Simulation summary

- 2H-gold: SevenNet-l3i5 (machine-learned potential) volume 18.2 Å³ per atom [experiment: volume 17.77 Å³/atom (diffraction)]
- VTiO4 (space group Cmmm, No. 65), biaxially strained by -2.4% in the (100) plane, cell otherwise fixed: PBEsol density of states within about 0.2 eV of the Fermi level 0.431 states/eV per atom, spin polarisation near the Fermi level 90.95 %, largest spin moment on one atom 0.700 μB, energy relative to the unstrained cell 24.94 meV/atom, mean in-plane stress, positive in tension -17.43 GPa
- Pt2Mn2LaAs6 (space group C2/c, No. 15): PBE energy of formation -0.42 eV per atom
- ordered YGa1.5Al1.5N4 (space group Pm, No. 6), lattice fixed to that of In2Ga3Al3N8: PBEsol calculated smallest direct gap 2.412 eV
- ordered Hf0.4Ti0.6N (space group Immm, No. 71), under biaxial strain of -0.8% in the (001) plane: r2SCAN longest distance from Hf to its first shell of neighbours 2.249 Å, strain normal to the (001) plane 0.528 %
- zinc-blende germanium carbide, +2.4% uniaxial deformation along [111]: HSE06+D3(BJ)-ATM calculated band gap 2.31 eV
- ordered HgCl0.5I0.5 (space group I4mm, No. 107), +1% uniaxial deformation along [110]: LDA lowest optical phonon at the zone centre (negative if imaginary) 23.70 cm⁻¹
- ordered HgTe0.6S0.4 (space group I4/mmm, No. 139): PBEsol energy of formation -0.02 eV per atom
- MnFeLiO4 (space group Imma, No. 74): PBE density of states within about 0.4 eV of the Fermi level 0.534 states/eV per atom, spin polarisation near the Fermi level -45.49 %, largest spin moment on one atom 2.711 μB
- ordered Cd0.75Zn0.25S0.25Se0.75 (space group R3m, No. 160): LDA (remark: doubtful: it includes the strain energy of another functional's geometry) energy of formation -0.57 eV per atom
- Tl2Al2SSe3 (space group P3m1), -2.4% uniaxial strain along [1-100], other dimensions held: PBEsol+D3 (remark: doubtful) mean electron mass 0.37 electron masses
- caesium magnesium fluoride (space group Pm-3m, No. 221): r2SCAN density 4.852 g/cm³, mean distance to the nearest neighbour 2.266 Å, lattice constant a 4.185 Å, mean distance from the Cs site to its 12 nearest neighbours 2.959 Å
- ordered InP0.5As0.5 (space group P-4m2, No. 115): PBEsol volume 26.7 Å³ per atom
- Ga5AlN6 (space group P3m1), -1.5% biaxial strain in the (0001) plane, other dimensions held: PBEsol+D3(BJ) calculated band gap 2.35 eV
- ordered In0.5Ga0.5Se, 2D slab, biaxially strained in plane by +4.8%: PBEsol (remark: without LO-TO splitting) top optical phonon 246 cm⁻¹
- Pt3ZnO6 (space group Cmmm), +1% uniaxial strain along [100]: PET-OMat-S (machine-learned potential) volume 11.6 Å³ per atom